Calculated properties

- AgFeMo2O8 (No. 15): r2SCAN+rVV10 shear modulus 23 GPa, Young's modulus 57 GPa
- BaCuLaSe3 (No. 62): the study of doping limits (r2SCAN, against HSE06's band edges) n-type doping limit below the conduction-band bottom 0.38 eV, p-type doping limit above the valence-band top 0.00 eV
- α-SeSn (No. 62): r2SCAN+rVV10 lowest optical vibration at Γ 35 cm⁻¹, highest vibration at Γ, with the longitudinal shift 193 cm⁻¹
- AgSbTe2 (No. 166): DFT (r2SCAN) bulk modulus 53 GPa; vs measured: AgSbTe2 (rocksalt (B1), disordered Ag/Sb, Fm-3m): bulk modulus 45 GPa (powder, 300 K, high-pressure X-ray diffraction)
- AgAs2In3Te2 (No. 115): hybrid DFT (HSE06) computed least direct gap 0.41 eV, computed band gap with spin-orbit coupling 0.23 eV
- AlFe2Mo(311) slab (No. 225): DFT (r2SCAN) surface energy 2.66 J/m2
- Fe5Ge (P-3m1), interstitial Mg: DFT (r2SCAN) voltage for one added Mg atom -2.35 V, volume that one added Mg atom takes up 27.6 Å³, change of the cell's net moment with one Mg atom added -0.29 μB
- A15 Nb3Si (Pm-3n): DFT (LDA) density 8.02 g/cm³, energy above competing phases 71 meV/atom, states at Fermi level 1.30 per eV per atom; vs measured: Nb3Si (Ti3P type, P42/n): density 7.53 g/cm³
- MnNa2O4Sn (No. 13): r2SCAN+U net moment 0.00 μB/atom
- NaInTe2 (I4/mcm): HSE06+D3 computed band gap 1.29 eV
- MgO2Sr(10-12) slab (No. 152): DFT (r2SCAN) surface energy 1.20 J/m2
- AsBiGa2 (No. 115): r2SCAN+rVV10 net moment 0.00 μB/atom
- Ag2In3K (No. 63): DFT (r2SCAN) energy of formation -0.15 eV/atom
- Cu2HgSnTeSe3 (Cm): r2SCAN+rVV10 elongation of the equilibrium shape 1.03, flatness of the equilibrium shape 1.14, mean surface energy of the equilibrium shape 0.474 J/m², formation energy of a 5 nm particle -0.176 eV per atom, sphericity of the equilibrium shape 0.95
- GaIrO6Sr2 (No. 12): DFT (r2SCAN) computed band gap 0.00 eV
- O4SeTe (No. 9): hybrid DFT (HSE06) computed least direct gap 4.25 eV, computed band gap with spin-orbit coupling 3.99 eV